Crystal, Space group, Case, Method, Result, measured
monoclinic Cu2SiS3, Cc, -1.5% biaxial strain in the (001) plane, HSE12, calculated smallest direct gap 2.892 eV; hole mass (harmonic mean over directions) 0.712 m_e, unstrained Cu2SiS3 (Cc): band gap 2.56 eV (powder)
orthorhombic Cs2PdS2, No. 71, -, DFT-HSE06, calculated band gap 2.2 eV, -
Cs2NiCl5, P4/mmm, -, DFT-r2SCAN, density 3.202 g/cm³; mean distance to the nearest neighbour 2.610 Å; lattice constant a 7.184 Å; lattice constant c 5.041 Å; mean distance from the Cl site to its first shell of neighbours 2.331 Å, -
orthorhombic HfTi2Fe3Ir3Ga3, No. 44, -, PET-OMat-S (machine-learned potential), formation energy -0.6 eV/atom, -
monoclinic Cd5HgS3Te3, No. 8, "(001) biaxial strain, ε = -1.6%", DFT-HSE06, longest distance from Hg to its first shell of neighbours 2.778 Å; strain normal to the (001) plane 1.754 %, -
tetragonal CuAgHgSnTe4, No. 82, "(001) biaxial strain, ε = +1.5%", DFT-HSE06, calculated smallest direct gap 0.158 eV, -
monoclinic C6I6, No. 14, "(001) biaxial strain, ε = -0.75%", OFR2, calculated band gap 1.2 eV, -
rhombohedral Na2AgTlF6, No. 146, "(11-20) biaxial strain, ε = -3%", HSE06+BSE, binding energy of the lowest direct exciton 1.111 eV, -